Computed values

Calculations on a sheet of tetradymite-type Sb2SeTe2 (space group R-3m) (3 layers) with PBE+D3(BJ) yield a calculated E$_{g}$ (direct) of 0.254 eV. Measurements on bulk Sb2SeTe2 (R-3m) find a band gap of 0.34 eV (296 K, optical transmission).

With SCAN, we obtain for α-cristobalite GeO$_{2}$(001) surface (space group #92) (5.5 Å film) a calculated E$_{g}$ (direct) of 2.294 eV. Experimentally, bulk GeO2 (rutile, P42/mnm) has a band gap of 4.68 eV.

With PBE+D3, we obtain for a sheet of In5GaSe6 (space group Cm) (2 layers) a calculated E$_{g}$ (direct) of 1.181 eV.

With PBE, we obtain for B1 ScN(001) surface (6.8 Å film) a calculated E$_{g}$ (direct) of 0.165 eV. When bulk ScN (rock-salt, Fm-3m) is measured, the smallest direct gap is 2.1 eV.

Calculations on the (100) surface of rutile TiO2 (space group P42/mnm) (9.2 Å film) with r2SCAN+rVV10 yield a calculated E$_{g}$ (direct) of 2.786 eV. Measurements on bulk TiO2 (rutile, P42/mnm) find a smallest direct gap of 3.2 eV.

Calculations on the (11-20) surface of ZnSiN2 (space group R3m) (4.6 Å film) with PBE0@PBE yield a calculated E$_{g}$ (direct) of 3.355 eV.

With HSE06@PBE, we obtain for a sheet of Hf$_{3}$ZrSSe$_{7}$ (space group #8) (1 layer) a calculated E$_{g}$ (direct) of 1.395 eV.

With PBE0@PBE, we obtain for GeSi$_{5}$ (space group #44) a calculated E$_{g}$ (direct) of 2.272 eV.

Calculations on SnGeO4 (space group I41/a) with PBE yield a calculated E$_{g}$ (direct) of 0.934 eV.

Calculations on B1 NaF(001) surface (6.8 Å film) with HSE06@PBE yield a calculated E$_{g}$ (direct) of 7.798 eV. Measurements on bulk NaF (Fm-3m) find a band gap of 11.5 eV (approximate).

Calculations on the (110) surface of 3C-SiC (space group F-43m) (10.8 Å film, hydrogen-capped) with HSE06@PBE yield a calculated E$_{g}$ (direct) of 2.840 eV. When bulk SiC (3C, F-43m) is measured, the smallest direct gap is 6.0 eV (298 K).

Calculations on InGa$_{2}$P$_{2}$As (space group #44) with HSE06@PBE yield a calculated E$_{g}$ (direct) of 1.510 eV.